DFT results

- hexagonal GaN: PW91 isotropic shear modulus μ (Hill approximation) 99.54 GPa, Hill-averaged Young's modulus 253.2 GPa, C11 330.3 GPa, C12 129.9 GPa, C13 96.41 GPa, C33 358.7 GPa [lab value: shear modulus = 123 GPa (isotropic average of measured elastic constants), Young's modulus = 294 GPa, C11 = 390 GPa (298 K), C12 = 145 GPa (wurtzite, single crystal, bulk), C13 = 106 GPa (wurtzite), C33 = 400 GPa (298 K)]
- FeCd2PO6 (space group Cmc21, #36): r2SCAN meta-GGA net spin moment 0.00 μB per atom